Computed values

With PET-MAD-S 1.6 (machine-learned potential), we obtain for Ca1 In3 (space group Pm$\bar{3}$m, cubic) a V/N of 25.6 Å3/atom. Calculations on Al1 H6 Lu1 (space group R$\bar{3}$m, rhombohedral) (at 8 GPa) with PBEsol yield a V/N of 7.2 Å3/atom. With SCAN+rVV10, we obtain for S3 Sc1 Si1 (space group P$\bar{3}$1m, trigonal) a V/N of 21.4 Å3/atom. Calculations on C1 In1 Mo2 (space group R3m, rhombohedral) with GAM yield a V/N of 14.5 Å3/atom. Calculations on Au4Ag3 (space group Immm) with SevenNet-l3i5 (machine-learned potential) yield a V/N of 18.1 Å3/atom. Calculations on Al7 P6 Sb1 (space group Cm, monoclinic) (at 0.5 GPa) with PBEsol yield a V/N of 21.4 Å3/atom. Calculations on Rb1 Rh1 Se2 (space group R$\bar{3}$m, rhombohedral) with PBE0 yield a V/N of 23.8 Å3/atom. Calculations on C1 Ge6 Si3 (space group R3m, rhombohedral) (+2.4% biaxial strain in the (0001) plane) with PBEsol yield a V/N of 20.5 Å3/atom. With r2SCAN, we obtain for As1 Ba1 Pd2 Sb1 (space group I4/mmm, tetragonal) a V/N of 23.1 Å3/atom. Calculations on Ge6 Ru6 Ti1 (space group P6/mmm, hexagonal) with PET-OMat-S (machine-learned potential) yield a V/N of 15.5 Å3/atom. Calculations on Ir1 Mo2 Pt5 (space group Amm2, orthorhombic) with SOGGA yield a V/N of 14.7 Å3/atom. Calculations on Cu2 Nb1 Rh2 W1 (space group Imm2, orthorhombic) with PBEsol yield a V/N of 13.9 Å3/atom. As measured, Au1 S2 V1 (P63/mmc) has a volume of 16.49 Å³/atom (diffraction). With PBEsol, we obtain for Au1 S2 V1 (space group R$\bar{3}$m, rhombohedral) a V/N of 16.2 Å3/atom. With PBEsol, we obtain for As1 Ba2 Cs2 P1 (space group P4mm, tetragonal) a V/N of 42.0 Å3/atom. Calculations on TiPtNi2Si4 (space group Pm) with PBEsol yield a V/N of 13.5 Å3/atom. With r2SCAN, we obtain for C4 Hf1 Mo1 Nb2 (space group C2/m, monoclinic) (+1.5% uniaxial strain along [001]) a V/N of 11.4 Å3/atom. Calculations on epsilon-TeI$_{4}$ (+2.4% biaxial strain in the (001) plane) with r2SCAN+D3(BJ) yield a V/N of 44.1 Å3/atom. Calculations on O10 P1 Sb2 Ta1 (space group Fmmm, orthorhombic) (at 8 GPa) with PBEsol yield a V/N of 10.8 Å3/atom. With LDA, we obtain for Br1 H3 Si1 (space group Cmc2$_{1}$, orthorhombic) a V/N of 14.8 Å3/atom. Calculations on Co2 Fe1 Ga2 Ir2 Zn1 (space group Imma, orthorhombic) with r2SCAN yield a V/N of 12.7 Å3/atom. With rev-vdW-DF2, we obtain for As1 F3 (space group P6$_{3}$, hexagonal) (at 4 GPa) a V/N of 13.5 Å3/atom. Calculations on N6 Sc8 Zr1 (space group R$\bar{3}$, rhombohedral) (at 4.5 GPa) with HSE12s yield a V/N of 13.6 Å3/atom. As measured, unstrained SiO2 (C2221) has a volume of 15.08 Å³/atom (diffraction). Calculations on orthorhombic tridymite (SiO$_{2}$) (space group C222$_{1}$, orthorhombic) (+1.6% biaxial strain in the (010) plane) with rigid-ion Morse (force field) yield a V/N of 15.7 Å3/atom. In experiments on Bi1 Nb1 O4 (P-1), the volume is 13.55 Å³/atom (diffraction). With PBEsol, we obtain for Bi1 Nb1 O4 (space group C2/c, monoclinic) a V/N of 13.0 Å3/atom. With HSE06, we obtain for Cs1 Fe1 H6 Rb1 Zn1 (space group P3m1, trigonal) a V/N of 15.0 Å3/atom. With r2SCAN, we obtain for F1 H5 Na2 Sn1 (space group I4mm, tetragonal) a V/N of 12.5 Å3/atom. With r2SCAN, we obtain for C1 Nb2 (space group P$\bar{3}$m1, trigonal) (+1% biaxial strain in the (11-20) plane) a V/N of 14.3 Å3/atom. Calculations on Br4 Cl2 Li1 Rb1 Te1 (space group C2, monoclinic) with HSE06 yield a V/N of 35.3 Å3/atom. With PBEsol, we obtain for Ge4 Mn1 S5 (space group I4, tetragonal) (spins alternating (110) planes) a V/N of 18.6 Å3/atom. With r2SCAN, we obtain for Ni1 Pd1 Pt1 Si3 (space group P4mm, tetragonal) (at 20 GPa) a V/N of 12.0 Å3/atom. With r2SCAN+D3(BJ), we obtain for Bi1 H3 (space group Ama2, orthorhombic) (remark: doubtful: it relaxed to a cell whose proportions differ from the given one's by over 8%) a V/N of 17.9 Å3/atom. With r2SCAN, we obtain for Al2 Ba1 O6 Ti1 (space group R3, rhombohedral) (R3 order with 33% unlike pairs) a V/N of 13.8 Å3/atom.